Simulation summary

Within PBEsol, ordered Ge$_{0.5}$Si$_{0.5}$O$_2$ [P-42$_1$m, no. 113] (under uniaxial strain of +1% in the [001] direction) is found to have a unit-cell edge length a of 4.291 Å, a lattice constant c of 5.637 Å, a mass per unit volume of 5.271 g/cm³, an avg. NN distance r$_{NN}$ of 1.803 Å, a minimum first-shell distance around O of 1.786 Å and a longest O bond length in the first coordination shell of 1.889 Å.
Within PBEsol, SnSrHf$_2$O$_6$ [P4/mmm, no. 123] is found to have a formation energy per atom of -2.95 eV atom⁻¹.
MoVSi [F-43m] was studied in PBEsol, where its average volume per atom equals 16.0 Å³/atom.
Within r2SCAN, BaSr$_2$Hf$_3$O$_9$ [P-3m1, no. 164] is found to have an average volume per atom of 14.2 Å³/atom.
Experimentally, Ge (Fd-3m) has a shear modulus of 53.82 GPa (298 K, quasi-isotropic), a Young's modulus of 141 GPa (single crystal), a C11 of 129 GPa (single crystal, 300 K), a C12 of 48.3 GPa (diamond, 300 K), a C44 of 67 GPa (single crystal, 293 K, ultrasonic) and a Poisson's ratio of 0.28. Within PET-OMAD-S (machine-learned potential), germanium-I is found to have a shear modulus (VRH average) of 39.44 GPa, a VRH-averaged elastic modulus E of 97.98 GPa, an elastic modulus C$_{11}$ of 101.7 GPa, an elastic modulus C$_{12}$ of 44.12 GPa, an elastic modulus C$_{44}$ of 48.73 GPa and a Poisson's ratio (Hill) of 0.242.
Within rev-vdW-DF2, MoReS$_4$ [P-6m2, no. 187] is found to have a calculated band gap E$_g$ of 0.00 eV.
Within PBE, a 2D sheet of NbWSe$_4$ is found to have a DOS within ~0.2 eV of E$_F$ of 0.567 states/eV per atom.
ZrMoS$_5$ [Pm, no. 6] was studied in PET-OMAD-S (machine-learned potential), where its formation energy per atom equals -0.64 eV atom⁻¹.
Within LDA (VWN), VPtTe$_4$ [P2/m, no. 10] is found to have a DOS within ~0.2 eV of E$_F$ of 0.652 states/eV per atom, a spin polarization near E$_F$ of 47.80 % and a maximum local spin moment of 1.477 μ_B.
Measurements on Fe2AlB2 (Cmmm) find a = 2.924, b = 11.033, c = 2.87 Å (polycrystal, on the paper's own axes). Within PBE, Fe2AlB2 [Cmmm] (+1.6% biaxial strain in the (001) plane) is found to have a unit-cell edge length a of 2.961 Å, a b-axis length of 11.20 Å, a lattice constant c of 2.817 Å, a mass per unit volume of 5.699 g/cm³, an avg. NN distance r$_{NN}$ of 2.031 Å and a minimum first-shell distance around Al of 2.317 Å.
Cu$_2$ZnO$_4$ [I4$_1$/a, no. 88] (biaxially strained by -1% in the (110) plane) was studied in PBEsol, where its lattice constant c equals 7.979 Å, its mass per unit volume equals 6.008 g/cm³, its avg. NN distance r$_{NN}$ equals 1.864 Å, its minimum first-shell distance around Cu equals 1.846 Å, its longest Cu bond length in the first coordination shell equals 1.865 Å and its out-of-plane strain normal to (110) equals 1.514 %.
Within revTPSS, Hf$_2$Ti$_3$CN$_4$ [R3m, no. 160] (shear strain of +2.25% between the [0001] and [1-100] directions) is found to have a DOS within ~0.2 eV of E$_F$ of 0.346 states/eV per atom.
nickel tungsten oxide [P2/c, no. 13] was studied in LDA+U (remark: not the ground state), where its net spin moment equals 0.33 μB/atom.
Cu$_2$KSe$_2$ [I4/mmm, no. 139] was studied in PBEsol, where its DOS within ~0.2 eV of E$_F$ equals 0.507 states/eV per atom, its unscreened plasma energy averaged over polarisation directions equals 2.707 eV, its basal-plane Drude plasma energy ħω_p equals 3.191 eV, its intraband plasma frequency ω$_p$ (E ∥ c) equals 1.271 eV, its orientationally averaged ρλ figure of merit equals 24.56 10⁻¹⁶ Ω m² and its basal-plane resistivity scaling figure of merit (ρ$_{0λ}$) equals 17.89 10⁻¹⁶ Ω m².
Measurements on unstrained NiTiO3 (R-3) find a volume of 10.08 Å³/atom (diffraction). LiNbO3-type nickel titanium oxide (biaxially strained by -2% in the (0001) plane) was studied in rigid-ion Morse (force field), where its average volume per atom equals 9.9 Å³/atom.
In$_3$N$_2$As [P3m1, no. 156] was studied in PBE, where its DOS within ~0.2 eV of E$_F$ equals 0.166 states/eV per atom.
ordered Sc$_{0.75}$Al$_{0.25}$N [Cmmm, no. 65] was studied in HSEsol, where its calculated band gap E$_g$ equals 1.22 eV.
Within PBEsol, Sc5GaN6 [P2/m] (on the lattice of Sc5InN6) (remark: doubtful: the gap is so narrow that the bands may be inverted) is found to have an electron effective mass of 0.23 m₀.
FeCo$_3$PtNi$_3$ [P-4m2, no. 115] (under uniaxial strain of -0.8% in the [001] direction) was studied in MACE-MPA-0 (machine-learned potential), where its average volume per atom equals 11.8 Å³/atom.
In the lab, unstrained WS2 (P63/mmc) shows a highest zone-centre phonon of 438.3 cm⁻¹ (powder, 300 K, infrared reflectance). Within PET-MAD-S 1.6+D3(BJ) (machine-learned potential), tungsten(IV) sulfide [P6$_3$/mmc, no. 194] (biaxially strained by -1.2% in the (0001) plane) (remark: without LO-TO splitting) is found to have a highest Γ-point phonon frequency of 426 cm⁻¹.
Within PBE, ordered SnCd$_{0.5}$Zn$_{0.5}$O$_2$ [Pm, no. 6] is found to have a formation energy per atom of -1.16 eV atom⁻¹.
Sb2AsPO10 [C2] (-0.75% uniaxial strain along [001]) was studied in PET-OMAD-S (machine-learned potential), where its average volume per atom equals 13.1 Å³/atom.
Li$_2$BiAsO$_6$ [R3, no. 146] was studied in PBEsol, where its formation energy per atom equals -1.47 eV atom⁻¹.
Within PBE, Fe$_2$CoZn$_{10}$ [Fmm2, no. 42] is found to have a maximum local spin moment of 2.300 μ_B.